Calculated properties

## NaNCO in No. 8, on the lattice of AgNCO
HSE results
computed electronic band gap: 5.90 eV

## Y5O7 in C2/m
LDA results
computed electronic band gap: 0.00 eV

## Sr2AsI in No. 166
GGA-PBEsol results
computed electronic band gap: 1.34 eV

## MnCa2Cl6 in No. 148
HSE results
largest single-site spin moment (m_max): 4.507 μB

## Y2P in No. 129
rMS-RPBEl results
formation energy per atom: -0.95 eV/atom

## InTi4SiC2 in No. 187
GGA-PBEsol results
computed electronic band gap: 0.00 eV

## MoBaAsO6 in No. 163
PET-OMat-S (machine-learned potential) results
VRH shear modulus G: 36.66 GPa
Hill-averaged Young's modulus: 97.45 GPa
highest Γ-point phonon frequency of the simulation cell: 701.2 cm-1
energy relative to the ordered P312 structure: -0.069 meV per atom
VRH Poisson's ratio: 0.329
polycrystalline longitudinal elastic wave velocity v_l: 5.405 km s⁻¹

## MoPt5Cu4 in P4/mmm, -1% biaxial strain in the (001) plane
SOGGA results
mean density of states in a window of roughly ±0.2 eV centred on E_F: 0.798 states/eV per atom

## Sn2NaAs2 in No. 166, -0.75% uniaxial strain along [1-100]
GGA-PBEsol results
unit cell dimension a: 3.984 Å
lattice constant c: 27.56 Å
mass density: 5.366 g/cm^3
mean nearest-neighbour distance: 2.757 Å
min. Sn–1NN distance: 2.679 Å
first-shell Sn bond distance (max.): 2.685 Å
observed: unstrained Sn2NaAs2 (trigonal layered, SnAs bilayers, R-3m): a = 4.004, c = 27.594 Å (hexagonal setting, powder XRD)

## C2ClNO in No. 2, at 1 GPa
MGGAC results
remark: doubtful
m_h* (harmonic average over directions): 4.682 m0

## YFeIrSi2 in I-4m2, +1% biaxial strain in the (001) plane
r²SCAN results
volume per atom: 15.9 Å³ per atom

## Zn4Ag5Nb in No. 123
HSEsol results
mean density of states in a window of roughly ±0.2 eV centred on E_F: 0.329 states/eV per atom

## Hg3CdMg2O6 in No. 12
HSE results
computed electronic band gap: 2.92 eV

## AlNiTi6 in No. 200, +1% biaxial strain in the (001) plane
GGA-PBEsol results
computed electronic band gap: 0.00 eV

## Mn3Si in Pm-3n
OFR2 results
remark: doubtful
formation energy per atom: -0.23 eV/atom
observed: Mn3Si (Fm-3m): formation enthalpy = -136.8 kJ/mol

## SnAg2Cl6 in No. 148
r²SCAN results
remark: doubtful: it includes the strain energy of another functional's geometry
formation energy per atom: -0.93 eV/atom

## UFe2Si2 in I4/mmm, +0.75% biaxial strain in the (001) plane
LDA results
mean density of states in a window of roughly ±0.2 eV centred on E_F: 0.874 states/eV per atom
largest single-site spin moment (m_max): 0.000 μB
strain energy: 1.994 meV per atom
average in-plane stress (tensile positive): 3.144 GPa

## KCs3O8 in No. 5
SevenNet-l3i5 (machine-learned potential) results
formation energy per atom: -0.85 eV/atom

## Sb2InSn in No. 123, -1% biaxial strain in the (001) plane
r²SCAN results
remark: doubtful
strain energy: 2.704 meV per atom

## low-temperature monoclinic BiBaO3 in No. 14, +3.6% shear strain between [010] and [100]
LDA results
mean density of states in a window of roughly ±0.4 eV centred on E_F: 0.088 states/eV per atom

## Sb2CrO2S3 in No. 139, no spin
r²SCAN results
remark: doubtful: it includes the strain energy of another functional's geometry
total energy with respect to the ferromagnetically initialized calculation: 1733 meV per Cr atom

## NbSiC2 in No. 26
MS1 results
remark: doubtful: it includes the strain energy of another functional's geometry
formation energy per atom: 0.14 eV/atom

## Rh3IrMo8Nb4 in No. 8, -3% biaxial strain in the (001) plane
SevenNet-0 (machine-learned potential) results
strain energy: 40.09 meV per atom
average in-plane stress (tensile positive): -13.95 GPa

## W2Hf5 in No. 166
HISS results
volume per atom: 20.7 Å³ per atom